First-principles data

| Crystal | Space group | System | experiment | Method | Result |
|---|---|---|---|---|---|
| trigonal NbPd2P2 | P-3m1 | - | - | PET-OMat-S (machine-learned potential) | atomic volume 16.0 A^3/atom |
| beta-cristobalite SiO2 | I-42d | - | SiO2 (P3121): volume = 12.58 Å³/atom (diffraction) | MS2 | atomic volume 15.2 A^3/atom |
| rhombohedral Ba3GeS2O3 | R3m | - | - | r2SCAN+D3(BJ) | ε_∞ (isotropic average) 3.886; static refractive index n(0) averaged over directions 1.971; optical birefringence (extraordinary minus ordinary) 0.141 |
| tetragonal YNiInSi2 | I-4m2 | - | - | r²SCAN | ρ 6.028 g/cm3; average distance from each atom to its closest neighbor 2.556 Å; unit-cell parameter a 4.005 Å; c-axis lattice parameter 10.94 Å; average distance from the In site to its 4 nearest neighbors 2.551 Å |
| Mg2CdZnSe4 | Cm | -0.8% biaxial strain in the (001) plane | - | rMGGAC | theoretical energy band gap 2.95 eV |
| tetragonal CaAg2SnTe4 | I-42m | - | - | GGA-PBEsol | heat of formation -0.39 eV atom⁻¹ |
| rhombohedral SnI2 (tin(II) iodide) | R-3m | constrained to the PbI2 lattice | SnI2 (layered 2H-PbI2 type (1T) monolayer, P-3m1): band gap = 2.94 eV (monolayer, film, scanning tunnelling spectroscopy) | GW (G₀W₀@PBE) | theoretical smallest direct gap 2.753 eV |
| B3 beryllium sulfide | - | (111) biaxial strain, ε = -0.5% | - | WC | atomic volume 14.2 A^3/atom |